Task: estimate the DFT-HSE06 result for Se<sub>Cl</sub> in ZnN<sub>4</sub>H<sub>8</sub>Cl<sub>2</sub> (No. 12) (1-in-6 replacement).
Answer: calculated largest eigenvalue gap in the neighborhood of the Fermi level 3.373 eV, calculated energy gap between occupied and unoccupied states 1.380 eV, total magnetization of the cell 1 μ_B and maximum spin magnetic moment on a single atom 0.607 μ_B

Q: What does DFT-HSE06 give for a neutral Al-on-P antisite (site 3 of 7) in In4Ga2AlP7 (Cm) (42-atom cell)?
A: The calculated largest eigenvalue gap in the neighborhood of the Fermi level is 1.051 eV, the calculated energy gap between occupied and unoccupied states is 0.000 eV and the maximum spin magnetic moment on a single atom is 0.266 μ_B.

Q: What does DFT-HSE06 give for Na<sub>Sr</sub> in Sr<sub>2</sub>PdTeO<sub>6</sub> (No. 12) (1-in-6 replacement) (remark: doubtful: a hybrid seldom loses a moment, so this one has probably kept a false state from its start)?
A: The calculated largest eigenvalue gap in the neighborhood of the Fermi level is 2.826 eV, the calculated energy gap between occupied and unoccupied states is 0.000 eV, the total magnetization of the cell is 0.000 μ_B and the maximum spin magnetic moment on a single atom is 0.201 μ_B.

Task: estimate the r2SCAN+D3(BJ) result for a neutral In vacancy in YInSe3 (R-3) (30-atom cell).
Answer: calculated largest eigenvalue gap in the neighborhood of the Fermi level 1.200 eV and calculated energy gap between occupied and unoccupied states 0.000 eV

Task: estimate the DD-r2SCANH result for As substituting for N (next to 1 Ge and 3 Si) in ZrGe2Si3N8 (Imm2) (1 in 16).
Answer: calculated largest eigenvalue gap in the neighborhood of the Fermi level 1.447 eV and calculated energy gap between occupied and unoccupied states 1.447 eV

Task: estimate the BEEF-vdW result for V<sub>S</sub>[0] (site 2 of 3) in Hf<sub>2</sub>S<sub>3</sub>Se (No. 11) (calculated in a cell of 24 atoms) (remark: doubtful: the moment doesn't fit the electron count, so bands are partly filled on this k-mesh).
Answer: calculated largest eigenvalue gap in the neighborhood of the Fermi level 0.269 eV and calculated energy gap between occupied and unoccupied states 0.000 eV

Task: estimate the DFT-HSE06 result for Cd<sub>3</sub>B<sub>2</sub>O<sub>6</sub> (No. 2).
Answer: calculated largest eigenvalue gap in the neighborhood of the Fermi level 3.348 eV and calculated energy gap between occupied and unoccupied states 3.348 eV

Q: What does DFT-HSE06 give for Se<sub>Cd</sub> in chalcopyrite CdSiP<sub>2</sub> (1-in-10 replacement)?
A: The calculated largest eigenvalue gap in the neighborhood of the Fermi level is 1.873 eV and the calculated energy gap between occupied and unoccupied states is 1.873 eV.
Experiment gives undoped CdSiP2 (I-42d) a band gap of 2.2 eV.

Q: What does DFT-HSE06 give for Sn<sub>As</sub> in In<sub>3</sub>GaP<sub>2</sub>As<sub>2</sub> (No. 42) (1-in-8 replacement) (remark: doubtful: the run may have ended in a false, metastable or unconverged electronic or spin state)?
A: The calculated largest eigenvalue gap in the neighborhood of the Fermi level is 0.289 eV.

Task: estimate the DFT-HSE06 result for SrN6 (Fddd).
Answer: calculated largest eigenvalue gap in the neighborhood of the Fermi level 5.003 eV and calculated energy gap between occupied and unoccupied states 5.003 eV

Q: What does DFT-r2SCAN give for a neutral Li interstitial in SrCa4S5 (C2/m) (30-atom cell)?
A: The calculated largest eigenvalue gap in the neighborhood of the Fermi level is 2.895 eV and the calculated energy gap between occupied and unoccupied states is 0.000 eV.

Task: estimate the DFT-HSE06 result for V<sub>Te</sub>[0] (next to 2 Cd and 2 Hg) in CdHg<sub>2</sub>ZnTe<sub>4</sub> (No. 115) (calculated in a cell of 32 atoms).
Answer: calculated largest eigenvalue gap in the neighborhood of the Fermi level 1.057 eV and calculated energy gap between occupied and unoccupied states 1.057 eV

Task: estimate the DFT-HSE06 result for stannite-type Cu<sub>2</sub>ZnSiTe<sub>4</sub>.
Answer: calculated largest eigenvalue gap in the neighborhood of the Fermi level 1.046 eV and calculated energy gap between occupied and unoccupied states 1.046 eV
In experiments on it, the band gap is 1.47 eV (stannite, 300 K, direct).

Task: estimate the DD-RSH-CAM result for In substituting for Tl (site 1 of 2) in Tl2HgGeBr6 (R3) (1 in 6).
Answer: calculated largest eigenvalue gap in the neighborhood of the Fermi level 1.560 eV and calculated energy gap between occupied and unoccupied states 1.560 eV

Q: What does MVS give for Rb<sub>2</sub>InBiBr<sub>6</sub> (No. 146)?
A: The calculated largest eigenvalue gap in the neighborhood of the Fermi level is 1.747 eV and the calculated energy gap between occupied and unoccupied states is 1.747 eV.

Task: estimate the PBE0 result for La<sub>4</sub>Ti<sub>3</sub>O<sub>12</sub> (No. 148).
Answer: calculated largest eigenvalue gap in the neighborhood of the Fermi level 5.328 eV and calculated energy gap between occupied and unoccupied states 5.328 eV
When it is measured, the band gap is 3.95 eV (powder, diffuse reflectance onset).

Q: What does DFT-HSE06 give for Sn substituting for Bi (site 2 of 2) in Pb3Bi2S6 (C2/m) (25% Sn)?
A: The calculated largest eigenvalue gap in the neighborhood of the Fermi level is 0.348 eV and the calculated energy gap between occupied and unoccupied states is 0.000 eV.

Q: What does DFT (LDA) give for InGa<sub>7</sub>P<sub>6</sub>Sb<sub>2</sub> (No. 6)?
A: The calculated largest eigenvalue gap in the neighborhood of the Fermi level is 0.256 eV and the calculated energy gap between occupied and unoccupied states is 0.256 eV.

Task: estimate the HSEsol result for Si<sub>Ge</sub> (5-fold site) in Fe<sub>2</sub>Ge<sub>3</sub> (No. 116) (1-in-24 replacement).
Answer: calculated largest eigenvalue gap in the neighborhood of the Fermi level 0.623 eV and calculated energy gap between occupied and unoccupied states 0.623 eV

Q: What does DFT-PBEsol give for Sn substituting for Sb in Ca2BiSbO6 (R-3) (1 in 4)?
A: The calculated largest eigenvalue gap in the neighborhood of the Fermi level is 2.223 eV and the calculated energy gap between occupied and unoccupied states is 0.000 eV.

Task: estimate the DFT-HSE06 result for In<sub>4</sub>Al<sub>2</sub>P<sub>5</sub>As (No. 8).
Answer: calculated largest eigenvalue gap in the neighborhood of the Fermi level 1.934 eV and calculated energy gap between occupied and unoccupied states 1.934 eV

Task: estimate the DFT-PBEsol result for Zn<sub>Al</sub> in Ga<sub>3</sub>AlPAs<sub>3</sub> (No. 25) (1-in-4 replacement).
Answer: calculated largest eigenvalue gap in the neighborhood of the Fermi level 0.958 eV and calculated energy gap between occupied and unoccupied states 0.000 eV

Q: What does DFT-HSE06 give for CaF2 (P-62m)?
A: The calculated largest eigenvalue gap in the neighborhood of the Fermi level is 9.301 eV and the calculated energy gap between occupied and unoccupied states is 9.301 eV.
Experimentally, CaF2 (fluorite, Fm-3m) has a band gap of 12.0 eV.

Task: estimate the DFT-HSE06 result for Se<sub>Sb</sub> in Cs<sub>4</sub>Au<sub>2</sub>AsSb (No. 38) (1-in-4 replacement).
Answer: calculated largest eigenvalue gap in the neighborhood of the Fermi level 1.417 eV and calculated energy gap between occupied and unoccupied states 0.000 eV